CaCO3 (P-1): calculated and measured properties

Volume
- lab: 11.35 Å³/atom (293 K, diffraction)
- lab: 12.03 Å³/atom (295 K, diffraction)
- calculated, HSE06: 12.28 Å³/atom
- calculated, r2SCAN: 11.99 Å³/atom
- calculated, PBEsol: 11.93 Å³/atom
- calculated, r²SCAN+rVV10: 11.72 Å³/atom
- calculated, MACE-MPA-0 (machine-learned potential): 12.57 Å³/atom